DFT results

PBE gives CoCuTe₄ (No. 14) (remark: doubtful: it includes the strain energy of another functional's geometry) an energy of formation of -0.1 eV per atom. PBE predicts that Tl₃SbS₃ (No. 160) has an energy of formation of -0.3 eV per atom. LAK predicts that SrCaZr₂O₆ (No. 44) (remark: doubtful: it includes the strain energy of another functional's geometry) has an energy of formation of -3.6 eV per atom. PW91 gives WMo2N3 (P63/mmc) (remark: doubtful: it includes the strain energy of another functional's geometry) an energy of formation of -0.4 eV per atom. r2SCAN+rVV10 predicts that beta-Si₃N₄ (No. 176) (started as P63) (remark: doubtful: it includes the strain energy of another functional's geometry) has an energy of formation of -1.4 eV per atom. Experiment gives it a formation enthalpy of -828 kJ/mol (powder, 298.15 K, fluorine combustion calorimetry). MACE-MPA-0 (machine-learned potential) gives MnCo₂Ni (No. 123) an energy of formation of 0.0 eV per atom. optB88-vdW predicts that Ge₂Si₃C₃Sn₂ (No. 156) (remark: doubtful: it includes the strain energy of another functional's geometry) has an energy of formation of 0.4 eV per atom. PBE predicts that TaSiC₂ (No. 156) has an energy of formation of 0.0 eV per atom.